| Compound | Space group | System | Theory | Remark | Result | expt. |
|---|---|---|---|---|---|---|
| LiYGa4 | #187 | - | DFT-r2SCAN | - | cell length a 4.292 Å; cell parameter along the c axis 6.908 Å | a = 4.317, c = 6.872 Å (diffraction) |
| M'-YTaO4 (010) surface | #13 | 5.4 Å thick film | HSE06@PBE | - | calculated min. direct gap 6.632 eV | bulk YTaO4 (C2/c): optical gap 5.0 eV (single crystal, absorption edge from Tauc plots of polarized transmittance) |
| Hf4CN3 | #166 | neutral N vacancy defect (site 2 of 2), 32-atom supercell, elemental reference states | PET-OMat-S (machine-learned potential) | - | formation energy 3.6 eV | - |
| Pb2AlNbO6 | #123 | neutral O vacancy defect (next to 1 Al and 1 Nb), supercell of 30 atoms | DFT-PBE | - | average outward breathing displacement of the defect's nearest neighbours 0.102 Å; largest host-atom relaxation distance 0.133 Å | - |
| Ti3MoN2 | #44 | - | DFT-PBEsol | doubtful: it includes the strain energy of another functional's geometry | formation energy per atom -1.2 eV per atom | - |
| InBAs2 | P3m1 | (11-20) surface, 7.5 Å film | DFT-PBE | doubtful: it includes the strain energy of another functional's geometry | surface energy γ -0.1 J/m² | - |
| bcc Fe | Im-3m | (110) surface, 7.9 Å film | DFT-PBE | doubtful: it includes the strain energy of another functional's geometry | surface energy γ 2.5 J/m² | Fe (Im-3m): mean surface energy 2 J/m² |
| RbNaHI | #99 | - | DFT-PBE | - | formation energy per atom -0.8 eV per atom | - |
| Y3LuNi4Sb4 | #215 | - | DFT-r2SCAN | - | mass density 7.709 g/cm^3; mean nearest-neighbor separation 2.721 Å; cell length a 6.305 Å; average distance from Lu to its 4 nearest neighbors 2.703 Å; average distance from Y to its 4 nearest neighbors 2.739 Å | - |
| VNiSi (110) surface | #216 | 7.7 Å thick film | DFT-PBEsol | - | mean nearest-neighbor separation 2.295 Å; separation of the film's two opposite outermost atomic planes 5.896 Å; shortest interatomic distance d_min 2.251 Å | - |
| ScBiO2Se | #63 | - | DFT-r2SCAN | - | harmonic mean of the directional hole effective masses 0.507 m0 | - |
| Th4As3PTe4 | I-42m | - | SevenNet-l3i5 (machine-learned potential) | - | atomic volume 27 Å3/atom | - |
| Pt3Se4Te2 | #156 | 2D sheet, 2-layer slab | PBE+D3(BJ) | - | mean density of states in a window of roughly ±0.2 eV centred on E_F 0.302 states/eV per atom | - |
| PbCl2-type BaCl2 (001) surface | - | 14.0 Å thick film | DFT-PBEsol | - | E_vac − E_CBM 1.5 eV | - |
| Au | - | thin film exposing the (111) face, about 12 Å thick, with platinum in place of the outermost gold | DFT-PBE | - | mean density of states in a window of roughly ±0.2 eV centred on E_F 0.580 states/eV per atom | - |
| Mn2ZnAl (110) surface | #123 | 7.7 Å thick film | DFT-PBE | doubtful: it includes the strain energy of another functional's geometry | surface energy γ 1.8 J/m² | - |
| MgCu4Sn | F-43m | neutral Sn-on-Cu antisite, 24-atom cell, from the pure elements | PET-OMat-S (machine-learned potential) | - | formation energy 1.2 eV | - |
| HfTaSi | Ima2 | (010) surface, 12.6 Å film | DFT-PBEsol | - | surface energy γ 3.2 J/m² | - |
| D019 MoCo3 (0001) surface | - | 8.2 Å thick film | DFT-r2SCAN | doubtful | magnetization M 0.6 μB per atom | - |
| HfCoNiSi2 | #119 | - | SevenNet-l3i5 (machine-learned potential) | without LO-TO splitting | ω_max(Γ) 491 1/cm | - |
| BaFe2Al9 | #191 | neutral Al vacancy defect (10-fold site), supercell of 24 atoms | DFT-PBEsol | - | mean density of states in a window of roughly ±0.4 eV centred on E_F 0.538 states/eV per atom | - |
| ordered Sn0.125Ge0.875 | #215 | - | CHGNet 0.3.0 (machine-learned potential) | - | v_t (polycrystal) 0.877 km/s; Debye characteristic temperature from elastic data 101.4 K | - |
| C1b AuMnSn | - | substitutional Zn impurity at the Mn site, 25% Zn substitution | DFT-PBEsol | - | mean density of states in a window of roughly ±0.4 eV centred on E_F 0.346 states/eV per atom; spin polarization ratio near the Fermi energy 7.29 %; net spin magnetic moment per cell 11.7 μB; largest local spin magnetic moment μ_spin 3.869 μB | - |
| ordered Si2.5Ge0.5C | #121 | - | DFT-PBEsol | - | atomic volume 15 Å3/atom | - |
| ZrMoS4 | P-6m2 | Se substituting for S (next to 3 Mo), 1 in 16 | LAK | doubtful | mean density of states in a window of roughly ±0.4 eV centred on E_F 0.157 states/eV per atom | - |
| LuNaSSe | #109 | - | DFT-PBEsol | doubtful: it includes the strain energy of another functional's geometry | formation energy per atom -1.7 eV per atom | - |
| hematite (Fe2O3) | - | (0001) face, 8.8 Å thick film | optB86b-vdW | - | mean density of states in a window of roughly ±0.2 eV centred on E_F 1.134 states/eV per atom; spin polarization ratio near the Fermi energy -48.56 %; largest local spin magnetic moment μ_spin 3.345 μB | - |
| ordered MgS0.6Se0.4 (010) surface | #8 | 8.2 Å thick film | DFT-PBEsol | - | mean nearest-neighbor separation 2.417 Å; separation of the film's two opposite outermost atomic planes 6.666 Å; shortest interatomic distance d_min 2.364 Å | - |
| ordered W0.5Mo0.5Si2 (110) surface | #67 | 7.8 Å thick film | rev-vdW-DF2 | doubtful: it includes the strain energy of another functional's geometry | surface energy γ 2.7 J/m² | - |
| KPb2 | #227 | neutral Pb vacancy defect, K-rich environment, 24 atoms per supercell | DFT-PBEsol | - | formation energy 0.5 eV | - |
| Bi2Te3 | #166 | - | revPBE+D3(BJ) | - | harmonic mean of the directional hole effective masses 0.062 m0 | hole mass 0.21 m_e (300 K) |
| SrHfCO | #160 | substitutional N impurity at the O site, sublattice concentration 1/7 | DFT-PBE | doubtful: the moment doesn't fit the electron count, so bands are partly filled on this k-mesh | net spin magnetic moment per cell 0.711 μB; largest local spin magnetic moment μ_spin 0.056 μB | - |